DFT results

Formula & Symmetry & Method & Remark & Result & observed \\
\hline
PrSc$_{3}$(BO$_{3}$)$_{4}$ (praseodymium scandium borate) & C2/c, monoclinic & r2SCAN & 4f levels left out & band gap pressure coefficient 27.1 meV/GPa; computed change in band gap per unit volumetric strain -4.07 eV; computed derivative of the smallest direct gap with respect to ln V -4.88 eV; inverse volume compressibility 150 GPa & - \\
Sr$_{6}$CuRu$_{2}$O$_{12}$ & C2/m, monoclinic & r2SCAN & - & band gap pressure coefficient -37.2 meV/GPa; computed change in band gap per unit volumetric strain 4.61 eV; logarithmic volume derivative of the magnetic moment 0.22; inverse volume compressibility 124 GPa & - \\
InGaAl2O6 & C2/c & r2SCAN & - & band gap pressure coefficient 49.2 meV/GPa; computed change in band gap per unit volumetric strain -6.13 eV; computed derivative of the smallest direct gap with respect to ln V -6.13 eV; inverse volume compressibility 125 GPa & - \\
Ca$_{2}$OSe & P4/nmm, tetragonal & r2SCAN & - & band gap pressure coefficient -30.4 meV/GPa; computed change in band gap per unit volumetric strain 1.95 eV; computed derivative of the smallest direct gap with respect to ln V 1.95 eV; inverse volume compressibility 64.2 GPa & - \\
C$_{15}$H$_{10}$CsNO$_{4}$ & P2$_{1}$, monoclinic & r2SCAN+rVV10 & - & band gap pressure coefficient -124 meV/GPa; computed change in band gap per unit volumetric strain 1.89 eV; computed derivative of the smallest direct gap with respect to ln V 1.85 eV; inverse volume compressibility 15.2 GPa & - \\
NbO$_{2}$ (niobium(IV) oxide) & P2$_{1}$/c, monoclinic & r2SCAN & - & band gap pressure coefficient -9.5 meV/GPa; computed change in band gap per unit volumetric strain 1.59 eV; computed derivative of the smallest direct gap with respect to ln V 1.31 eV; inverse volume compressibility 166 GPa & NbO2 (distorted rutile (alpha), I41/a): bulk modulus = 230 GPa (powder, equation of state from x-ray diffraction) \\
Co(SO$_{4}$)F & P$\bar{1}$, triclinic & r2SCAN+U & - & band gap pressure coefficient 15.8 meV/GPa; computed change in band gap per unit volumetric strain -0.96 eV; computed derivative of the smallest direct gap with respect to ln V -0.96 eV; logarithmic volume derivative of the magnetic moment -0.05; inverse volume compressibility 60.8 GPa & - \\
CoPdP$_{2}$O$_{7}$ & C2, monoclinic & r2SCAN+U & - & band gap pressure coefficient -48.9 meV/GPa; computed change in band gap per unit volumetric strain 3.45 eV; computed derivative of the smallest direct gap with respect to ln V 3.45 eV; logarithmic volume derivative of the magnetic moment -0.06; inverse volume compressibility 70.6 GPa & - \\